Computed values

Experiment gives unstrained ZnGeN2 (Pna21) a volume of 11.40 Å³/atom (diffraction).
Task: estimate the PBE+D3 result for orthorhombic zinc germanium nitride in Pna2_1, #33 (-1% isotropic strain within the (001) plane).
Answer: volume 11.5 Å³/atom

Task: estimate the PBE result for Cd2PbF6 in I4/mmm, #139 (-1.5% isotropic strain within the (001) plane).
Answer: a 3.903 Å, cell length c 17.34 Å, ρ_calc 6.867 g/cm³, nearest-neighbor distance averaged over all atoms 2.397 Å, shortest Pb–neighbor distance in the first coordination shell 2.529 Å and maximum distance from Pb to its first-shell neighbors 2.529 Å

Task: estimate the GLLB-SC result for TiSrY2O6 in R32, #155.
Answer: calculated Eg 4.42 eV

Q: What does SevenNet-l3i5 (machine-learned potential) give for GaInPSb in R3m, #160 (uniaxially strained by +2.25% along [0001])?
A: The strain energy per atom is 2.671 meV/atom and the uniaxial normal stress (compression negative) is 1.365 GPa.